| formula | space group | system | theory | remark | result | measured |
|---|---|---|---|---|---|---|
| ScSiGeTaO8 | I-4m2 | (001) plane strained biaxially by +2.4% | PET-MAD-S 1.6 (machine-learned potential) | - | energy relative to the unstrained structure 13.70 meV atom⁻¹; ⟨σ_∥⟩ (tension positive) 8.090 GPa | - |
| Mn2CoSn | F-43m | at 10 GPa | LAK | - | net magnetization 2.24 μ_B/atom | Mn2CoSn (F-43m) at ambient pressure: saturation moment per atom 0.745 μB (polycrystal, 5 K, SQUID) |
| CuGa2Te4 | Aem2 | - | HSE06 | doubtful: it includes the strain energy of another functional's geometry | formation energy -0.31 eV per atom | - |
| C12H12Br4CuN2 | P-1 | external pressure of 8 GPa | r2SCAN+D3(BJ) | - | calculated energy gap 0.00 eV | - |
| BaSiAs2O8 | C2/m | - | r2SCAN | doubtful | directionally averaged hole effective mass (harmonic mean) 2.277 mₑ | - |
| HfSi3O8 | P2/m | - | HSE06@PBE | - | calculated energy gap 3.74 eV | - |
| R-Nb2O5 | - | (100) plane strained biaxially by +0.75% | HSE06 | - | average volume per atom 14.0 Å³/atom | unstrained Nb2O5 (C2/m): volume 14.64 Å³/atom (diffraction) |
| C7H9NO2S | P1 | (100) plane strained biaxially by +0.75% | r2SCAN+D3(BJ) | - | unit-cell edge length a 4.984 Å; cell length b 8.231 Å; c-axis lattice parameter 9.754 Å; D_calc 1.496 g/cm3; nearest-neighbor distance averaged over all atoms 1.160 Å; minimum first-shell distance around C 1.081 Å | C7H9NO2S (P1): a = 5.156, b = 8.325, c = 9.858 Å (single crystal, 295 K, single-crystal X-ray diffraction, on the paper's own axes) |
| RuNiCu3Al5 | P4mm | - | r2SCAN | - | DOS within ~0.2 eV of E_F 0.205 states/eV per atom; elastic stiffness c12 131.0 GPa; elastic stiffness c13 115.5 GPa; elastic stiffness c44 116.1 GPa | - |
| MnFeZrGe2 | I-4m2 | external pressure of 6 GPa | mTASK | - | net magnetization 1.11 μ_B/atom | - |
| CrPt3Te8 | C2/m | - | vdW-DF-cx | doubtful: it includes the strain energy of another functional's geometry | formation energy -0.24 eV per atom | - |
| Ni3B2 | Immm | under uniaxial strain of +2% in the [001] direction | MS-PBEl | - | calculated energy gap 0.00 eV | - |
| ordered MgGeP1.5As0.5 | Amm2 | P1-type order, 50% pairs of dissimilar atoms | PBEsol | - | formation energy -0.16 eV per atom | - |
| Ni3Si | Fm-3m | - | HISS | - | DOS within ~0.2 eV of E_F 0.390 states/eV per atom; mean carrier speed at the Fermi energy 7.894 10⁵ m/s | - |
| MoIr3Pt4 | I4/mmm | on the lattice of MoCo3Pt4 | WC | - | DOS within ~0.2 eV of E_F 1.090 states/eV per atom | - |
| Zr3CN2 | P-6m2 | - | PBEsol | - | average volume per atom 12.1 Å³/atom | - |